Computed values

HSE06 run on TiMoSi (Pnma, #62), (001) face, thickness t = 8.0 Å finished: calculated band gap = 0.00 eV
HSE06 run on ScRh4Ga3 (R-3m), (10-10) surface, 6.2 Å film finished: calculated band gap = 0.00 eV
MS0 run on La2Ir2Ni (Immm), (100) surface, 4.3 Å film finished: calculated band gap = 0.00 eV
vdW-DF3-opt2 run on Pt5Cu (P4/mmm, #123), (110) face, thickness t = 7.8 Å finished: calculated band gap = 0.00 eV
optB88-vdW run on MgTi2Ir2, (101) film, ~11 Å thick, indexed on the ordered crystal's axes, outermost Ir replaced by Co finished: calculated band gap = 0.00 eV
HSE06 run on delafossite copper(I) aluminate (R-3m, #166), (11-20) face, thickness t = 10.0 Å finished: calculated band gap = 3.06 eV
AM05 run on ordered In0.5Ga0.5Ag3 (P4/mmm, #123) finished: calculated band gap = 0.00 eV
HSEsol run on Sc4Ru3Ga (R-3m, #166), (10-10) face, thickness t = 5.2 Å finished: calculated band gap = 0.00 eV
HSEsol run on Ta4Ru3Al (P4/mmm), (110) surface, 6.3 Å film finished: calculated band gap = 0.00 eV
r2SCAN run on Pb5SSe2Te2 (Immm, #71) finished: calculated band gap = 0.61 eV
PBEsol run on Ni2Rh2Pd (Immm) finished: calculated band gap = 0.00 eV
DD-r²SCANH run on Bi3SbSe4Cl4 (Cm, #8) finished: calculated band gap = 1.82 eV
HSE06 run on ZrAu2Ga (Fm-3m, #225), (110) face, thickness t = 7.0 Å finished: calculated band gap = 0.00 eV
PBEsol run on Sc4PdZnGa2 (R-3m) finished: calculated band gap = 0.00 eV
r2SCAN run on InAlBP3 (P3m1, #156) finished: calculated band gap = 0.41 eV
PBEsol run on Ir2CoAl, (11-20) film, thickness ≈ 8 Å, Zn substituted for the outermost Al finished: calculated band gap = 0.00 eV
rev-vdW-DF2 run on HfNb2VC4 (I4/mmm, #139) finished: calculated band gap = 0.00 eV
HSE12s run on Ti2MoPd (Fm-3m, #225), (110) face, thickness t = 8.8 Å finished: calculated band gap = 0.00 eV
r²SCAN+D3(BJ) run on WMo2SSe5 (Cm, #8), sheet, N = 2 layers finished: calculated band gap = 1.24 eV
HSE06 run on Ca2CdAs2 (Cmc2_1, #36), (100) face, thickness t = 8.6 Å finished: calculated band gap = 1.07 eV; vs measured: bulk Ca2CdAs2 (Cmc21): band gap = 1.0 eV (UV/vis absorption)
HSE06 run on Rb2KNaCu2As2 (Pm, #6) finished: calculated band gap = 1.61 eV
HSE12 run on HfCuZn (P-62m, #189), (10-10) face, thickness t = 11.7 Å finished: calculated band gap = 0.00 eV
PBEsol run on Y4AgIn (P4/mmm, #123), (110) face, thickness t = 5.0 Å finished: calculated band gap = 0.00 eV
LDA run on Cu5Sn (R32) finished: calculated band gap = 0.00 eV; vs measured: Cu5Sn (phase not stated): band gap = 0 eV (metallic, no gap)